Task: estimate the HSE06 result for tetragonal SrTiO₃.
Answer: calculated widest gap near the Fermi level 3.317 eV and calculated gap between filled and empty levels 3.317 eV
In experiments on it, the band gap is 3.25 eV (perovskite, single crystal, 8 K, time-gated photoluminescence).

Task: estimate the r²SCAN result for the Cs(Ba) defect (site 2 of 3) in rhombohedral Ba₅La₃S₈ [R3̄m, #166] (1 out of 10).
Answer: density of states within about 0.4 eV of the Fermi level 0.314 states/eV per atom

Q: What does MACE-MPA-0 (machine-learned potential) give for hexagonal Co₃Ag [P6̄m2, #187]?
A: The formation energy is 0.25 eV/atom.

Task: estimate the SevenNet-l3i5 (machine-learned potential) result for the Hᵢ (q = 0) defect in monoclinic CsRbIn₂O₂ [Cm, #8] (pure-element reservoirs, 36-atom supercell).
Answer: formation energy 0.41 eV

Task: estimate the r²SCAN+rVV10 result for the Br(Se) defect (next to 1 Mo and 2 W) in orthorhombic W₂TiMoSe₈ [Pmm2, #25] (1 out of 16).
Answer: density of states within about 0.4 eV of the Fermi level 0.340 states/eV per atom

Q: What does GGA-PBEsol give for the (100) surface of Sc2MnRh3 [Cmmm] (8.7 Å film)?
A: The work function is 4.18 eV.

Task: estimate the PET-OMat-S (machine-learned potential) result for an orthorhombic Ti₂Cu₃Al(010) slab [Cmmm, #65] (slab thickness = 12.7 Å).
Answer: surface energy 1.84 J/m2

Task: estimate the r²SCAN result for Pd substituting for Pt (site 1 of 3) in Yb3Pt4 [R-3] (1 in 16).
Answer: lattice constant a 13.05 Å, lattice constant c 5.653 Å, mean distance from the doped site to its 8 nearest neighbours 2.846 Å and change in volume per atom -0.160 %

Task: estimate the HSE06+D3(BJ) result for trigonal ordered Hf₀.₇₅Ti₀.₂₅Se₂ [P3̄m1, #164].
Answer: calculated band gap 0.79 eV

Task: estimate the HISS result for a (100) film of SrMg2Ir2 (about 11 Å thick (on the ordered crystal's own axes), with Ru for the outermost Ir) (remark: doubtful: this k-mesh is coarse for a metal).
Answer: work function 3.44 eV

Task: estimate the PET-OMAD-S (machine-learned potential) result for the (110) surface of Ca2LaRh [Cmcm] (11.2 Å film).
Answer: surface energy 0.81 J/m2

Task: estimate the HSE06 result for monoclinic Ba₂Ir₂AlIn₇ [P2/m, #10].
Answer: calculated band gap 0.00 eV

Task: estimate the DD-RSH-CAM result for a neutral H vacancy in Na2HOBr [P21/m] (30-atom cell).
Answer: calculated gap between filled and empty levels 6.473 eV, net spin moment of the cell 1 μB and largest spin moment on one atom 0.927 μB

Task: estimate the BLYP result for MgCd2 [Fmmm].
Answer: density of states within about 0.4 eV of the Fermi level 0.368 states/eV per atom

Task: estimate the r²SCAN result for the Au(Ag) defect in tetragonal MgAgSn [I4/mmm, #139] (1 out of 10).
Answer: density of states within about 0.4 eV of the Fermi level 0.338 states/eV per atom

Task: estimate the BLYP+D3(BJ) result for the Hg(Ag) defect in monoclinic K₂AuAgO₄ [Pm, #6] (1 out of 4) (remark: doubtful: a missing or small moment may come from starting with too little spin, or none).
Answer: net spin moment of the cell 0.000 μB and largest spin moment on one atom 0.000 μB

Q: What does GGA-PBEsol give for the V(Sc) (q = 0) defect (site 1 of 2) in hexagonal Sc₄SnC₂Se [P6̄m2, #187] (32-site supercell)?
A: The density of states within about 0.4 eV of the Fermi level is 0.398 states/eV per atom.

Task: estimate the r²SCAN+rVV10 result for monoclinic ZrVTe₄ [P2/m, #10].
Answer: net magnetic moment 0.24 μB/atom

Q: What does LDA give for the (11-20) surface of CaRu2O6 [P-31m] (10.4 Å film)?
A: The electron affinity is 5.34 eV.

Task: estimate the LDA result for a hexagonal Y₃PtIn₅(101̄0) slab [P6̄2m, #189] (slab thickness = 12.8 Å).
Answer: work function 3.45 eV

Q: What does r²SCAN+SOC give for As substituting for Si in Pt5AgSi [P4/mmm] (1 in 4)?
A: The density of states within about 0.4 eV of the Fermi level is 0.676 states/eV per atom.

Q: What does mBEEF give for a monoclinic Zr₃Zn₄In₂(110) slab [C2/m, #12] (slab thickness = 7.9 Å)?
A: The work function is 4.29 eV.

Q: What does GGA-PBEsol give for a hexagonal ordered Ba₀.₇₅Sr₀.₂₅(112̄0) slab [P6̄m2, #187] (slab thickness = 8.6 Å)?
A: The surface energy is 0.38 J/m2.

Q: What does LAK give for an orthorhombic ordered HgSe₀.₅Te₀.₅(100) slab [Pmn2₁, #31] (slab thickness = 13.4 Å)?
A: The electron affinity is 4.59 eV.

Task: estimate the GGA-PBEsol result for an orthorhombic Tb₂Co₂Al(100) slab [Immm, #71] (slab thickness = 6.0 Å).
Answer: work function 3.36 eV

Q: What does MACE-MPA-0 (machine-learned potential) give for Ag2CuAsO4 [P1]?
A: The shear modulus (Hill average) is 16.02 GPa, the Young's modulus (Hill average) is 43.97 GPa and the Poisson's ratio (Hill average) is 0.373.

Task: estimate the GGA-PBEsol result for tetragonal FeBiO₄ [I4₁md, #109].
Answer: bulk modulus 111 GPa

Task: estimate the HSE06+D3(BJ) result for HfVSe3Te [Cm].
Answer: calculated band gap 0.00 eV

Task: estimate the LDA result for the V(Zr) (q = 0) defect (site 3 of 3) in rhombohedral Zr₅P₂S₄ [R3̄m, #166] (pure-element reservoirs, 33-atom supercell) (remark: doubtful: it includes the strain energy of another functional's geometry).
Answer: formation energy 5.99 eV

Q: What does PBEsol+U give for Zr9Mo4O3 [P63/mmc]?
A: The density of states within about 0.4 eV of the Fermi level is 0.692 states/eV per atom.

Task: estimate the GGA-PBEsol result for trigonal Hf₂PdNi₃Al₂ [P3m1, #156].
Answer: bulk modulus 168 GPa

Task: estimate the r²SCAN+D4 result for a monoclinic Cd₂Zn₃SSe₄(100) slab [C2, #5] (slab thickness = 13.7 Å) (remark: doubtful: it includes the strain energy of another functional's geometry).
Answer: surface energy 0.85 J/m2